Formula; Symmetry; Case; Functional; Remark; Result; measured
tetragonal tantalum mononitride; I41md, No. 109; under biaxial strain of -1.5% in the (110) plane, other dimensions fixed; r2SCAN meta-GGA; -; "mean distance to the nearest neighbour 2.182 Å; shortest distance from Ta to its first shell of neighbours 2.182 Å; longest distance from Ta to its first shell of neighbours 2.226 Å"; -
B2 RuHf; -; -; r2SCAN meta-GGA; -; "density 13.84 g/cm³; mean distance to the nearest neighbour 2.793 Å; lattice constant a 3.225 Å; mean distance from the Hf site to its 8 nearest neighbours 2.793 Å"; a = 3.225 Å (diffraction)
CdAl4O7; C2/c; -; r2SCAN meta-GGA; -; "shortest distance from Al to its first shell of neighbours 1.731 Å; longest distance from Al to its first shell of neighbours 1.801 Å"; -
Zr3TiC4; Pm-3m; on the lattice of HfZr3C4; optB88-vdW; doubtful; density of states within about 0.2 eV of the Fermi level 0.142 states/eV per atom; -